Calculations on Sr4Ni3As (Pmm2) with r2SCAN+rVV10 yield a volume of 25.9 Å³ per atom.
Calculations on NbKO3 (Amm2) with PET-OMAD-S+D3(BJ) (machine-learned potential) yield a volume of 12.6 Å³ per atom. As measured, it has a volume of 12.94 Å³/atom (diffraction).
With PET-OMat-S (machine-learned potential), we obtain for Cr3Ge (Fm-3m) a volume of 12.8 Å³ per atom.
Calculations on Ti3HfBa6O14 (Amm2) with MACE-MPA-0+D3(BJ) (machine-learned potential) yield a volume of 14.7 Å³ per atom.
With r2SCAN+rVV10, we obtain for Sc2SeTe2 (R-3m) a volume of 27.5 Å³ per atom.
Calculations on BaSiSe3 (C2/m) with PBEsol yield a volume of 27.7 Å³ per atom.
With SevenNet-0+D3(BJ) (machine-learned potential), we obtain for Ca2Cs2H2Cl3F (Cmcm) a volume of 25.4 Å³ per atom.
Calculations on gray As (R-3m) (at p = 1 GPa) with rev-vdW-DF2 yield a volume of 21.5 Å³ per atom. When As (R-3m) at ambient pressure is measured, the volume is 21.53 Å³/atom (diffraction).
Calculations on TiTl2FCl4 (P4/mmm) with HSE06 yield a volume of 28.5 Å³ per atom.
With PBEsol, we obtain for Ni5Ba6O15 (R32) (ε_biax = +2% in the (10-10) plane) a volume of 13.9 Å³ per atom.
Calculations on Li3KH4Se4 (P2) with PBEsol yield a volume of 20.1 Å³ per atom.
Calculations on C7H11NO5 (P-1) (-2% uniaxial strain along [010]) with HSE06+D3(BJ) yield a volume of 8.8 Å³ per atom. Experiment gives unstrained C7H11NO5 (P-1) a volume of 9.05 Å³/atom (295 K, diffraction).
Calculations on SnCd2Se3S (Cm) (+3.6% axial strain in the [001] direction) with PET-MAD-S 1.6 (machine-learned potential) yield a volume of 29.4 Å³ per atom.
Calculations on Au2In2Sb (P3m1) (at 3 GPa) with PBEsol yield a volume of 22.9 Å³ per atom.
Calculations on RhCu2Al3 (P-3m1) with HSE06 yield a volume of 13.2 Å³ per atom.
Calculations on VCuO3 (Im-3) (ε_biax = +1.6% in the (111) plane) with PBEsol yield a volume of 9.5 Å³ per atom.